In2Sn (space group Fm-3m) by PBEsol -> volume 29.6 Å³/atom
cubic TaK2Br6 (space group Fm-3m), +2.4% strain applied along the [110] axis by MACE-MPA-0 (machine-learned potential) -> energy relative to the unstrained cell 0.506 meV/atom, uniaxial stress, positive in tension 0.187 GPa
Mo2Mn (space group I4/mmm), on the lattice of Nb2Mn by HSE06 -> net magnetic moment 0.99 μB/atom
tetragonal Sn3Gd (space group P4/mmm) by PBEsol -> net magnetic moment 0.00 μB/atom
tetragonal ordered In0.5Al0.5BAs2 (space group I-42m) by r2SCAN -> formation energy -0.02 eV/atom
orthorhombic MnSc2TeO8 (space group Cmmm), treated as non-magnetic by PBEsol -> energy relative to the ferromagnetic start 979.3 meV per Mn atom
trigonal TiMgInCl6 (space group P312), constrained to the InCdTiCl6 lattice by vdW-DF-C09 -> net magnetic moment 0.11 μB/atom
Sc4AlSeS2 (space group P2/m) by HSE06 -> theoretical band gap 0.00 eV
orthorhombic FePdSrAs2 (space group F222), +1.6% strain applied along the [001] axis by r2SCAN -> density of states within about 0.4 eV of the Fermi level 0.511 states/eV per atom, largest spin moment on one atom 2.913 μB, energy relative to the unstrained cell 0.451 meV/atom, uniaxial stress, positive in tension 0.519 GPa
6R-TaSe2 (space group R3m), at 3 GPa by r2SCAN+D3(BJ) -> volume 20.6 Å³/atom; vs expt.: TaSe2 (P63/mmc) at ambient pressure: volume 21.67 Å³/atom (diffraction)
orthorhombic ordered Mg0.5Zn0.5GaAlO4 (space group Imm2), (001) plane strained biaxially by -1.5% by GW (G0W0 from r2SCAN) -> theoretical band gap 6.17 eV
cubic Co3FeN (space group Pm-3m), uniaxial [110] strain of +2.4%, laterally clamped by SCAN -> density of states within about 0.2 eV of the Fermi level 0.595 states/eV per atom, spin polarisation near the Fermi level -75.75 %, largest spin moment on one atom 3.236 μB
orthorhombic Fe2B3 (space group Cmcm) by r2SCAN -> formation energy -0.09 eV/atom
rhombohedral HgCo2RhSc4 (space group R-3m), (0001) plane strained biaxially by +1.2% by HSE06 -> density of states within about 0.2 eV of the Fermi level 0.370 states/eV per atom, spin polarisation near the Fermi level 6.50 %, largest spin moment on one atom 1.829 μB
monoclinic C4H21NO6 (space group P21/m), under an applied pressure of 0.5 GPa by LDA (remark: doubtful: the cell isn't fully relaxed) -> mean electron effective mass 1.87 m_e
triclinic MoTi2HfC2N2 (space group P1) by r2SCAN -> theoretical band gap 0.00 eV
tetragonal Bi8PdZnRh2 (space group I4/mmm) by LDA -> density of states within about 0.4 eV of the Fermi level 0.366 states/eV per atom
monoclinic Zr3Pb2O8 (space group C2/m), (010) plane strained biaxially by +0.5% by HSE06 -> theoretical smallest direct gap 4.702 eV, energy relative to the unstrained cell 0.124 meV/atom, mean in-plane stress, positive in tension 0.537 GPa
BaLi2GeS4 (space group P-421m) by LDA -> density of states within about 0.4 eV of the Fermi level 0.316 states/eV per atom
orthorhombic ordered Hf0.5Zr0.5V3Ge2 (space group Amm2), (001) plane strained biaxially by +1.2% by r2SCAN -> energy relative to the unstrained cell 4.031 meV/atom, mean in-plane stress, positive in tension 3.463 GPa
InSnCu2 (space group P-3m1), P-3m1 order with 75% unlike pairs by PBEsol -> volume 18.2 Å³/atom
monoclinic Mg6Ba2Si2Ge (space group Cm) by r2SCAN -> density of states within about 0.4 eV of the Fermi level 0.359 states/eV per atom
tetragonal Cu4Ti (space group I4/m), (001) plane strained biaxially by +4.5% by r2SCAN -> strain normal to the (001) plane -7.213 %
L12 Pd3Ti by PBEsol -> volume 14.4 Å³/atom; vs expt.: volume 13.94 Å³/atom (diffraction)